Computed values

We ran DFT-HSE06 on ordered K0.75Li0.25Br in R-3c, rhombohedral and found that its calculated bandgap is 5.34 eV.
We ran r2SCAN+U on Zn3Ni13O16 in Pm-3n and found that its calculated bandgap is 2.96 eV.
When Ga2Be2O5 in Ima2, orthorhombic is calculated with DFT-r2SCAN, the calculated bandgap is 2.89 eV.
We ran DFT-HSE06 on Ag3CuMg4Sb4 in I-4m2, tetragonal and found that its calculated bandgap is 0.17 eV.
We ran DFT-r2SCAN on ordered In0.5Al0.5N in I-42d, tetragonal and found that its calculated bandgap is 1.81 eV. Experimentally, In0.5Al0.5N (alloy, wurtzite, P63mc) has an optical gap of 2.56 eV (film, sputtered on sapphire, degenerate n-type 10^20-10^21 cm-3, Burstein-Moss shifted).
When CuGeSbTeSe2 in R3m is calculated with DFT-HSE06, the calculated bandgap is 0.54 eV.
We ran DFT-HSE06 on Cr2MoNd3B12 in C2/m, monoclinic (remark: 4f levels left out) and found that its calculated bandgap is 0.00 eV.
We ran DFT-HSE06 on Lu2O4 in P21/c, monoclinic and found that its calculated bandgap is 6.09 eV.
When As2S3 in Pmn21, orthorhombic is calculated with r2SCAN+rVV10, the calculated bandgap is 2.29 eV. When As2S3 (amorphous) is measured, the optical gap is 2.35 eV.
When Na2MgNb4O8 in P2/c is calculated with DFT-HSE06, the calculated bandgap is 2.15 eV.
We ran DFT-r2SCAN on antifluorite Be2B in Fm-3m and found that its calculated bandgap is 0.00 eV.
When BiYO3 in P4/nmm, tetragonal is calculated with DD-r2SCANH with spin-orbit coupling, the calculated bandgap is 1.70 eV. Experimentally, BiYO3 (defective fluorite-type cubic, Fm-3m) has a smallest direct gap of 3.6 eV (film, spectroscopic ellipsometry and optical transmission).
We ran DFT-HSE06 on AlGaZnSiN4 in Pc, monoclinic and found that its calculated bandgap is 4.76 eV.
We ran DFT-PBEsol on Zn3Cu2Li19Si8 in P-4, tetragonal and found that its calculated bandgap is 0.00 eV.
When TaCs3O4 in P-43m, cubic is calculated with PBE0, the calculated bandgap is 4.36 eV.
When Th6Rb12Se19 in Cm, monoclinic is calculated with r2SCAN+rVV10, the calculated bandgap is 2.35 eV.
When HfBi2O4S in P21/c, monoclinic is calculated with DFT-HSE06, the calculated bandgap is 1.80 eV.
When GaSBr in Pmn21, orthorhombic is calculated with HSE06+D3, the calculated bandgap is 3.37 eV.
We ran DFT-r2SCAN on Hf2CaN3 in C2/m, monoclinic and found that its calculated bandgap is 0.00 eV.
When ordered Pt4IrTe1.5Se8.5 in Pm, monoclinic is calculated with DFT-r2SCAN, the calculated bandgap is 0.17 eV.
We ran HSE06+D3 on InCuP2Se6 in P-31c, trigonal and found that its calculated bandgap is 1.37 eV.
When Ru2Ca2O7 in Ima2, orthorhombic is calculated with DFT-HSE06, the calculated bandgap is 1.71 eV.
When HfTe2O6 in R-3, rhombohedral is calculated with G0W0 with spin-orbit coupling, the calculated bandgap is 5.49 eV.
We ran DFT-HSE06 on GaAl3S6 in Pc and found that its calculated bandgap is 3.64 eV.
When NbTeI3 in P2/c, monoclinic is calculated with r2SCAN+rVV10, the calculated bandgap is 0.66 eV.
When Si3C in P-4m2, tetragonal is calculated with DFT-r2SCAN, the calculated bandgap is 0.00 eV.
We ran DFT-r2SCAN on Ba3Cs2O in Pmmn, orthorhombic and found that its calculated bandgap is 0.00 eV.
When CdHg2SeS2 in Cmc21, orthorhombic is calculated with r2SCAN+rVV10, the calculated bandgap is 0.25 eV.
When Cu5Cs3O4 in C2/m, monoclinic is calculated with r2SCAN+U, the calculated bandgap is 2.08 eV.
When Mg2SrP2 in P-3m1, trigonal is calculated with DFT-HSE06, the calculated bandgap is 2.11 eV.
When CdYbCaSb2 in Cmc21, orthorhombic is calculated with r2SCAN+rVV10, the calculated bandgap is 0.00 eV.
When Bi2Sn3Pt4Hf3Sc2CaTe in P-4m2, tetragonal is calculated with DFT-HSE06, the calculated bandgap is 0.00 eV.